r2SCAN predicts that S substituting for Te in Ni2AgTe3 (P-3m1) (1 in 18) has an a of 7.580 angstrom, a unit cell dimension c of 5.293 angstrom, a doped-site bond distance d_avg, averaged over the 3 nearest neighbours of 2.215 angstrom and a per-atom volume change ΔV/V0 of -1.192 %.

r2SCAN gives As incorporated on the Cu sublattice in wurtz-stannite Cu2HgSiS4 (1 in 8) an a of 7.545 angstrom, a unit-cell parameter b of 6.518 angstrom, a unit cell dimension c of 6.442 angstrom and a per-atom volume change ΔV/V0 of 2.992 %.

r2SCAN gives L12 NbRu3 (Pm-3m) an a of 3.871 angstrom.

r2SCAN gives rhombohedral Ti2GaC (R-3m, rhombohedral) an a of 3.068 angstrom and a unit cell dimension c of 20.02 angstrom.

r2SCAN gives La2YPt2 (P4/mbm) an a of 7.948 angstrom and a unit cell dimension c of 4.143 angstrom.

PBEsol predicts that monoclinic LiCO2 (P2_1/c, monoclinic) (remark: doubtful) has an a of 3.987 angstrom and a unit-cell parameter b of 4.764 angstrom. In the lab, it shows a = 3.4 Å (diffraction, on the paper's own axes).

PBEsol gives hexagonal KCrO2 (P6_3/mmc, hexagonal) (remark: not the ground state) an a of 3.050 angstrom and a unit cell dimension c of 11.70 angstrom.

r²SCAN+D3(BJ) gives Ge incorporated on the Bi sublattice (6-fold site) in laitakarite (Bi4Se3) (1 in 16) an a of 4.210 angstrom, a unit cell dimension c of 41.23 angstrom, a doped-site bond distance d_avg, averaged over the 6 nearest neighbours of 2.932 angstrom and a per-atom volume change ΔV/V0 of -1.511 %.

r2SCAN gives La4SbP2Se (P2/m) an a of 7.562 angstrom, a unit-cell parameter b of 4.372 angstrom and a unit cell dimension c of 7.647 angstrom.

HSE06 gives tetragonal InGaWO6 (P-42_1m, tetragonal) an a of 4.689 angstrom, a unit cell dimension c of 9.230 angstrom, a ρ of 7.600 g/cm³, an average nearest-neighbour interatomic distance of 1.934 angstrom and a shortest interatomic distance of 1.891 angstrom.

r2SCAN predicts that Na incorporated on the Sr sublattice in tetragonal SrCa2Cu2 (P4/mbm, tetragonal) (1 in 6) has an a of 7.924 angstrom, a unit cell dimension c of 4.382 angstrom, a doped-site bond distance d_avg, averaged over the 4 nearest neighbours of 3.244 angstrom and a per-atom volume change ΔV/V0 of -1.603 %.

r2SCAN gives As incorporated on the Si sublattice in tetragonal MnCo2Si (P4/mmm, tetragonal) (1 in 8) an a of 3.904 angstrom, a unit cell dimension c of 2.905 angstrom, a doped-site bond distance d_avg, averaged over the 14 nearest neighbours of 2.618 angstrom and a per-atom volume change ΔV/V0 of 1.076 %.

r2SCAN gives Na incorporated on the Sr sublattice (10-fold site) in tetragonal Sr3TiO5 (I4/mcm, tetragonal) (1 in 12) an a of 6.899 angstrom, a unit cell dimension c of 11.44 angstrom, a doped-site bond distance d_avg, averaged over the 10 nearest neighbours of 2.974 angstrom and a per-atom volume change ΔV/V0 of -0.062 %.

r2SCAN predicts that As incorporated on the Te sublattice in tetragonal LaYO2Te (I4mm, tetragonal) (1 in 5) has an a of 3.997 angstrom, a unit cell dimension c of 12.92 angstrom, a doped-site bond distance d_avg, averaged over the 22 nearest neighbours of 3.771 angstrom and a per-atom volume change ΔV/V0 of -0.782 %.

rVV10 gives Al incorporated on the Ge sublattice in monoclinic SnGeO3 (P2_1/c, monoclinic) (1 in 8) an a of 6.631 angstrom, a unit-cell parameter b of 9.068 angstrom, a unit cell dimension c of 5.926 angstrom, a doped-site bond distance d_avg, averaged over the 4 nearest neighbours of 1.783 angstrom and a per-atom volume change ΔV/V0 of -0.953 %.

r2SCAN predicts that monoclinic Ta5NbW3Ru3 (Pm, monoclinic) has an a of 6.392 angstrom, a unit-cell parameter b of 3.183 angstrom and a unit cell dimension c of 9.580 angstrom.

r2SCAN gives Mg incorporated on the Ag sublattice (next to 5 Ag and 7 Al) in monoclinic Ag4Al5 (C2/m, monoclinic) (1 in 12) an a of 9.121 angstrom, a unit-cell parameter b of 2.953 angstrom, a unit cell dimension c of 11.90 angstrom, a doped-site bond distance d_avg, averaged over the 12 nearest neighbours of 2.890 angstrom and a per-atom volume change ΔV/V0 of 0.602 %.

r2SCAN gives Mn incorporated on the Ti sublattice in monoclinic ZrTi2V3C6 (C2/m, monoclinic) (1 in 4) an a of 15.71 angstrom, a unit-cell parameter b of 3.032 angstrom, a unit cell dimension c of 5.281 angstrom, a doped-site bond distance d_avg, averaged over the 6 nearest neighbours of 2.127 angstrom and a per-atom volume change ΔV/V0 of -0.714 %.

PBEsol predicts that Y incorporated on the Dy sublattice in tetragonal DyNi2P2 (I4/mmm, tetragonal) (1 in 5) has an a of 3.807 angstrom, a unit cell dimension c of 9.381 angstrom, a doped-site bond distance d_avg, averaged over the 16 nearest neighbours of 2.972 angstrom and a per-atom volume change ΔV/V0 of 0.269 %.

r²SCAN+rVV10 gives rhombohedral CaGe2P2 (R-3m, rhombohedral) an a of 3.810 angstrom, a unit cell dimension c of 24.35 angstrom, a ρ of 4.024 g/cm³, an average nearest-neighbour interatomic distance of 2.572 angstrom and an average interlayer spacing of 8.117 angstrom.

r2SCAN predicts that Hg incorporated on the Zn sublattice in tetragonal MgRh4ZnGa2 (P4/mmm, tetragonal) (1 in 4) has an a of 4.281 angstrom, a unit cell dimension c of 6.045 angstrom, a doped-site bond distance d_avg, averaged over the 8 nearest neighbours of 2.671 angstrom and a per-atom volume change ΔV/V0 of 1.869 %.

r2SCAN predicts that Cu incorporated on the Zn sublattice (site 2 of 2) in tetragonal BeZn4S5 (I-4m2, tetragonal) (1 in 20) has an a of 3.714 angstrom, a unit cell dimension c of 26.70 angstrom, a doped-site bond distance d_avg, averaged over the 4 nearest neighbours of 2.286 angstrom and a per-atom volume change ΔV/V0 of -0.381 %.

rev-vdW-DF2 predicts that rhombohedral Tl2O (R-3m, rhombohedral) has an a of 3.566 angstrom, a unit cell dimension c of 38.12 angstrom, a ρ of 10.08 g/cm³, an average nearest-neighbour interatomic distance of 2.553 angstrom and an average interlayer spacing of 6.353 angstrom. Experimentally, it has a = 3.516, c = 37.84 Å (diffraction) and a density of 10.36 g/cm³ (rhombohedral).

HSE06 gives tetragonal ZnGa2SiAs4 (I-42m, tetragonal) an a of 5.658 angstrom, a unit cell dimension c of 11.15 angstrom, a ρ of 4.957 g/cm³, an average nearest-neighbour interatomic distance of 2.403 angstrom and an average distance between Ga and its 4 nearest neighbours of 2.458 angstrom.